## GaAs (space group No. 194)
PET-OMAD-S (machine-learned potential) results
remark: without LO-TO splitting
highest Γ-point phonon frequency: 175 cm-1
lab value: GaAs (F-43m): highest zone-centre phonon 268.2 cm⁻¹ (far-infrared ellipsometry)

## TaW2VP4 (space group No. 5)
revTPSS results
remark: doubtful: it includes the strain energy of another functional's geometry
heat of formation: -0.69 eV atom⁻¹

## NaPS2 (space group C2/c)
N12 results
hole effective mass mh* harmonically averaged over directions: 1.384 m₀

## Ni4AgAl5 (space group P4/mmm)
r²SCAN results
electronic DOS in a window of about ±0.2 eV centered on the Fermi energy: 0.353 states/eV per atom

## Ta4CuNi2 (space group No. 65)
PBEsol results
atomic volume: 14.5 A^3/atom

## Ta2W2Ag (space group No. 139), on the lattice of Ta2W2Ru
HSE06 results
theoretical band-gap energy: 0.00 eV

## NaZr2BiTe2 (space group R-3m)
AM05+SOC results
electronic DOS in a window of about ±0.2 eV centered on the Fermi energy: 0.425 states/eV per atom

## V2WSi2 (space group No. 127)
MACE-MPA-0 (machine-learned potential) results
bulk modulus B: 222 GPa

## Sb3PS2Se4 (space group Cm)
rVV10 results
average distance from P to the nearest atom: 2.172 Å
average distance from Sb to the nearest atom: 2.658 Å

## KInSe (space group No. 63)
PBEsol results
Hill-averaged shear modulus GH: 13.33 GPa
Hill Young's modulus EH: 34.11 GPa
isotropic Poisson ratio (VRH): 0.280
longitudinal sound velocity vl (polycrystalline): 3.227 km s⁻¹
speed of sound (shear waves, polycrystal): 1.785 km s⁻¹
Debye temperature from elastic constants: 188.8 K

## Ca6Mg2O (space group Fm-3m)
LDA results
electronic DOS in a window of about ±0.2 eV centered on the Fermi energy: 0.899 states/eV per atom

## ordered MgS0.5Se0.5 (space group No. 115)
HSE06 results
theoretical band-gap energy: 3.86 eV

## ZnGaAsS (space group No. 160)
PBEsol results
remark: doubtful
lattice thermal conductivity κL along c at room temperature: 19.18 W/m-K

## In2GaAlP4 (space group No. 156), at 8 GPa
GAM results
remark: without LO-TO splitting
highest Γ-point phonon frequency: 478 cm-1

## Ti2AlO (space group No. 194)
PBEsol results
remark: without LO-TO splitting
highest Γ-point phonon frequency: 527 cm-1

## Na2LiSb (space group No. 194)
r²SCAN results
lattice parameter a: 4.974 Å
lattice constant c: 9.601 Å
density: 2.820 g/cm3
⟨dNN⟩: 3.006 Å
average distance between Na and its 11 nearest neighbours: 3.269 Å

## K2NaIrH6 (space group No. 225), -0.8% biaxial strain in the (110) plane
LDA results
energy relative to the unstrained structure: 0.509 meV per atom
mean biaxial stress (tension positive): -0.673 GPa

## BiSbV2O8 (space group P2), +4.5% biaxial strain in the (100) plane, other dimensions held
PBEsol results
remark: without LO-TO splitting
highest Γ-point phonon frequency: 883 cm-1

## MgGePAs (space group No. 24)
LDA results
heat of formation: -0.26 eV atom⁻¹

## AuGaS2 (space group No. 121)
r²SCAN+D3(BJ) results
atomic volume: 23.2 A^3/atom

## K2SnCl2I4 (space group No. 12)
HLE16 results
remark: doubtful
hole effective mass mh* harmonically averaged over directions: 1.407 m₀

## TaVIr6Al4 (space group No. 139), +2.4% uniaxial strain along [001], other dimensions held
r²SCAN results
softest optical mode frequency at q = 0 (negative if unstable): 82.18 cm-1

## Ga3Al3TeSe2S3 (space group P31m), +2% biaxial strain in the (0001) plane
HSE06+D3(BJ) results
softest optical mode frequency at q = 0 (negative if unstable): 68.52 cm-1

## IrGaS (space group No. 31)
HSE06 results
theoretical lowest direct band-gap energy E_dir: 1.587 eV

## BaB2PbO6 (space group No. 148), +3% biaxial strain in the (10-10) plane, other dimensions held
MACE-MPA-0 (machine-learned potential) results
energy relative to the unstrained structure: 13.41 meV per atom
mean biaxial stress (tension positive): 4.629 GPa

## SrCaZnBi2 (space group No. 36)
HISS results
theoretical band-gap energy: 0.57 eV

## RbScTe2 (space group P63/mmc), +1.6% biaxial strain in the (0001) plane, other dimensions held
DD-PBE0 results
theoretical lowest direct band-gap energy E_dir: 2.335 eV

## Ti2VAu (space group No. 40)
HSE06 results
remark: doubtful: it includes the strain energy of another functional's geometry
heat of formation: -0.25 eV atom⁻¹

## AgZn2I5 (space group P1), at 3 GPa
r²SCAN results
remark: without LO-TO splitting
highest Γ-point phonon frequency: 209 cm-1

## NiTe (space group No. 166), +2% uniaxial strain along [1-100], other dimensions held
r²SCAN results
electronic DOS in a window of about ±0.2 eV centered on the Fermi energy: 0.677 states/eV per atom
average electron speed at the Fermi level: 5.046 10⁵ m/s

## CdNbNi2 (space group No. 123)
HSE06 results
softest optical mode frequency at q = 0 (negative if unstable): 108.1 cm-1

## HfScB4 (space group No. 191), 1 + 1 superlattice
PBEsol+SOC results
atomic volume: 9.8 A^3/atom